First-principles data

With r2SCAN, we obtain for Nb2Cr2Mn2Ga3C3 [C2/c] a ΔHf of -0.28 eV atom⁻¹.

Calculations on Ag2SeO4 [Fddd] with HSE06 yield a calculated min. direct gap of 2.52 eV, a volumetric mass density of 5.56 g cm⁻³ and a decomposition energy (negative if stable) of -67 meV per atom.

Calculations on SrHfPtAu2 [P21/m] with r2SCAN yield an atomic volume of 22.0 Å^3/atom.

With r2SCAN, we obtain for Ba2MoN2 [P63/m] a ΔHf of -0.74 eV atom⁻¹.

With r2SCAN, we obtain for Nb4Mn2Be5Si [Amm2] a modulus of rigidity of 104 GPa and a Young's modulus of 255 GPa.

With r2SCAN, we obtain for MgNpRuO6 [P-31c] a volumetric mass density of 7.35 g cm⁻³, a decomposition energy (negative if stable) of 66 meV per atom and an E_coh of 5.62 eV atom⁻¹.

With r2SCAN, we obtain for WMn2B2 [Amm2] a highest magnetic moment on any atom of 2.61 μ_B, a saturation magnetic polarisation Js of 0.00 T, a magnitude of the spin polarization at the Fermi level of 0.00 % and a ferromagnetic stabilization energy relative to the lowest competing magnetic order of -30 meV per magnetic atom.

Calculations on CrP [Pnma] (double counting: fixed, bands: pbesol, kelvin: 600) with PBEsol+DMFT at 600 K with a fixed double counting yield a magnetic-ion contribution to the states at the poorer edge of the DMFT gap (0 if there is no gap or a wide band sets it) of 0.00 %.

With RPBE against the same mixture relaxed again, we obtain for LaYCo2Ni6B2 [P6/mmm] (compare: mixture) an energy above the competing-phase mixture (RPBE) of 38 meV per atom.

Calculations on Sr7LaHf2V6O24 [R-3m] with PBEsol yield an atomic volume of 11.8 Å^3/atom.

Calculations on Cu2Ga5O2N [R-3m] with r2SCAN yield a net magnetization of 0.00 Bohr magnetons per atom.

With r2SCAN, we obtain for V5Os3B12 [P-6m2] a volumetric mass density of 9.04 g cm⁻³, a decomposition energy (negative if stable) of 52 meV per atom, an E_coh of 6.69 eV atom⁻¹ and a Fermi-level density of states of 0.30 per eV per atom.

With r2SCAN, we obtain for InGeSi [I4/mmm] a net magnetization of 0.00 Bohr magnetons per atom.

Calculations on MnIr8 [I4/mmm] with r2SCAN yield a modulus of rigidity of 211 GPa and a Young's modulus of 522 GPa.

With r2SCAN, we obtain for Co2Ni4Si3 [Pnma] a volumetric mass density of 7.65 g cm⁻³, a decomposition energy (negative if stable) of 10 meV per atom, an E_coh of 5.12 eV atom⁻¹ and a Fermi-level density of states of 0.43 per eV per atom.

Calculations on Tl2YAuS3 [C2/c] with a learned potential, on a structure that the potential relaxed and DFT didn't yield an equilibrium volume V0 from ML force field relaxation only (no DFT relaxation) of 25.52 Å^3/atom, an energy of formation ΔEf from a machine-learned interatomic potential at the geometry optimized with that potential rather than DFT of -0.995 eV atom⁻¹ and a MLIP energy above competing phases (MLIP-relaxed structure, no DFT relaxation) of 59 meV per atom.

Calculations on BiTa7O19 [P-6c2] with r2SCANh yield an atomic volume of 12.4 Å^3/atom. As measured, it has a volume of 12.43 Å³/atom (diffraction).

Calculations on Ag2TaNbTe5 [P-1] with r2SCAN+rVV10 yield a ΔHf of -0.31 eV atom⁻¹.

Calculations on RhSbTeO6 [P-1] with r2SCAN+rVV10 yield an atomic volume of 11.9 Å^3/atom.

With r2SCAN, we obtain for KClO3 [P-6] (nonmagnetic calculation) an atomic volume of 22.1 Å^3/atom. As measured, KClO3 (P21/m) has a volume of 17.05 Å³/atom (diffraction).

With r2SCAN+rVV10, we obtain for Au2S [Pn-3m] a net magnetization of 0.00 Bohr magnetons per atom.

With r2SCAN, we obtain for TlCuFe2Se2S2 [Pm] a volumetric mass density of 5.00 g cm⁻³ and an E_coh of 3.75 eV atom⁻¹.

With r2SCAN+rVV10, we obtain for FeBSe3 [Pnma] a net magnetization of 0.00 Bohr magnetons per atom.

Calculations on Fe4Al4Si [P4/m] with r2SCAN yield a highest magnetic moment on any atom of 1.92 μ_B, a saturation magnetic polarisation Js of 0.00 T, a magnitude of the spin polarization at the Fermi level of 0.00 % and a ferromagnetic stabilization energy relative to the lowest competing magnetic order of -68.9 meV per magnetic atom.

With GW (G₀W₀@r2SCAN), we obtain for CuSi2N3 [Cmc21] a calculated VBM–CBM gap of 2.97 eV.

Calculations on BaCo2NbN3 [Pmc21] with r2SCAN yield an atomic volume of 13.9 Å^3/atom.

Calculations on PbSnTe2 [Fd-3m] with r2SCAN+rVV10 yield a bulk modulus B of 46 GPa.

Calculations on Y2Mg4C3Se [P21/m] with r2SCAN yield a volumetric mass density of 3.39 g cm⁻³, a decomposition energy (negative if stable) of 153 meV per atom, an E_coh of 4.46 eV atom⁻¹ and a Fermi-level density of states of 0.31 per eV per atom.

Calculations on Ba3IrO6 [P21/c] with r2SCAN yield a spin-spiral energy gain over the lowest collinear state of 0.6 meV per magnetic atom, a modulation period of the spiral spin structure of 23 Å, an angle away from parallel or antiparallel alignment for the spiral's nearest rotating spins of 49 deg and a twist rate of the spin spiral of 159 ° per nm.

Calculations on tetragonal MnCuAs with r2SCAN+rVV10 yield a highest magnetic moment on any atom of 3.91 μ_B, a saturation magnetic polarisation Js of 0.00 T, a magnitude of the spin polarization at the Fermi level of 0.00 % and a ferromagnetic stabilization energy relative to the lowest competing magnetic order of -161 meV per magnetic atom. Experiment gives MnCuAs (tetragonal Cu2Sb type, P4/nmm) an ordered moment of 3.6 μB (film, for Mn, 300 K, neutron diffraction).

Calculations on the (10-10) face of Nb4GaC3 [P63/mmc] with r2SCAN yield a surface energy of 2.21 J m-2.

Calculations on CuNiFeKrS4 [P-1] with r2SCAN+rVV10 yield a ΔHf of -0.36 eV atom⁻¹.